Computed values

Task: estimate the HSE06 result for antifluorite dipotassium telluride.
Answer: calculated minimum vertical band gap 3.244 eV

Task: estimate the LAK result for GeSn4C [P3m1, No. 156].
Answer: average DOS within approximately ±0.2 eV of the Fermi level 0.165 states/eV per atom

Q: What does PBEsol give for YSc2N3 [P-3m1] (-1.5% biaxial strain in the (0001) plane)?
A: The mean atomic volume is 11.9 Å³ per atom.

Task: estimate the PBE result for B2 PtMn [Pm-3m, No. 221] (P = 10 GPa).
Answer: average DOS within approximately ±0.2 eV of the Fermi level 0.710 states/eV per atom, degree of spin polarisation around EF -48.88 % and largest on-site spin moment 3.738 μ_B
When PtMn (P4/mmm) at ambient pressure is measured, the ordered moment is 4.3 μB (for Mn, neutron diffraction).

Task: estimate the WC result for GeSi3 [P21/m, No. 11].
Answer: calculated electronic band gap 0.18 eV

Task: estimate the r²SCAN result for Li2CoCr3O8 [P-1, No. 2].
Answer: largest on-site spin moment 2.730 μ_B

Task: estimate the PBEsol result for cubic indium monophosphide [F-43m, No. 216] ((001) biaxial strain, ε = +1%).
Answer: mean atomic volume 25.5 Å³ per atom
Experimentally, unstrained InP (F-43m) has a volume of 25.03 Å³/atom (diffraction).

Q: What does PET-OMat-S (machine-learned potential) give for MnPtGa [P63/mmc] (+0.5% uniaxial strain along [1-100])?
A: The mean atomic volume is 15.1 Å³ per atom.
Experiment gives unstrained MnPtGa (P63/mmc) a volume of 15.08 Å³/atom (diffraction).